First-principles data

## FeV2S4 in C2/m
DFT (r2SCAN) results
E_f: -1.03 eV atom⁻¹

## cubic perovskite SrFeO3 in Pm-3m
DFT (r2SCAN) results
E_f: -2.28 eV atom⁻¹

## CaIn in I4/mmm
DFT (r2SCAN) results
E_f: -0.59 eV atom⁻¹

## thiospinel CuCo2S4
r²SCAN+rVV10 results
E_f: -0.54 eV atom⁻¹

## CuAu-ordered CuInS2 in P-4m2
DFT (r2SCAN) results
E_f: -0.64 eV atom⁻¹
lab value: CuInS2 (I-42d): formation enthalpy -221.7 kJ/mol

## MgCr2O4 in Fd-3m
DFT (r2SCAN) results
E_f: -2.64 eV atom⁻¹
lab value: formation enthalpy -1777.8 kJ/mol (spinel, 298 K)

## YAgHg2F8 in I4/mmm
DFT (r2SCAN) results
E_f: -2.47 eV atom⁻¹

## Ag2ZnMnO4 in P2/c
r²SCAN+U results
E_f: -1.26 eV atom⁻¹

## ZnBe3Te4 in I-42m
DFT (r2SCAN) results
E_f: -0.48 eV atom⁻¹

## dimorphite (As4S3)
r²SCAN+D4 results
E_f: -0.13 eV atom⁻¹

## HgSbAs in I212121
rev-vdW-DF2 results
E_f: 0.09 eV atom⁻¹

## rock-salt LuSe
DFT (r2SCAN) results
E_f: -1.75 eV atom⁻¹

## BaAg3Al2 in P6/mmm
DFT (r2SCAN) results
E_f: -0.18 eV atom⁻¹

## Gd2HgO4 in P-3m1
hybrid DFT (HSE06) results
E_f: -2.66 eV atom⁻¹

## YCr(BO3)2 in R-3
DFT (r2SCAN) results
E_f: -2.94 eV atom⁻¹

## Cu2BeSiTe4 in I-4
DFT (r2SCAN) results
E_f: -0.21 eV atom⁻¹

## Zr3N in R-3c
DFT (r2SCAN) results
E_f: -1.02 eV atom⁻¹

## Ga2Te5 in I4/m
r²SCAN+rVV10 results
E_f: -0.29 eV atom⁻¹

## LaSnF7 in P21/c
DFT (r2SCAN) results
E_f: -3.52 eV atom⁻¹

## SiF4 in F-43m
DFT (r2SCAN) results
E_f: -3.33 eV atom⁻¹

## SrAg10Al2 in P4/nmm
DFT (r2SCAN) results
E_f: -0.14 eV atom⁻¹

## TiNbB3 in Cmcm
DFT (r2SCAN) results
E_f: -0.99 eV atom⁻¹

## HgBiSb in C2/m
r²SCAN+rVV10 results
E_f: 0.05 eV atom⁻¹

## Ba(BrO3)2·H2O in C2/c
DFT (r2SCAN) results
E_f: -0.83 eV atom⁻¹
lab value: formation enthalpy -1050 kJ/mol for BaH2Br2O7 (compiled standard thermodynamic table)

## Fe4Ni3 in P-1
DFT (r2SCAN) results
E_f: -0.06 eV atom⁻¹

## MgRuSn4 in I4/mcm
r²SCAN+rVV10 results
E_f: -0.21 eV atom⁻¹

## TiNb5C4 in R-3m
DFT (r2SCAN) results
E_f: -0.70 eV atom⁻¹

## Mn3FeGe2 in Amm2
DFT (r2SCAN) results
E_f: -0.09 eV atom⁻¹

## LiNiSbO4 in P4122
r²SCAN+rVV10 results
E_f: -1.71 eV atom⁻¹

## YMgCu4 in F-43m
MS2 results
E_f: -0.22 eV atom⁻¹

## YTaSi in P4/nmm
DFT (r2SCAN) results
E_f: -0.68 eV atom⁻¹

## beta-NaFeO2-type CdGeN2
r²SCAN+rVV10 results
E_f: -0.17 eV atom⁻¹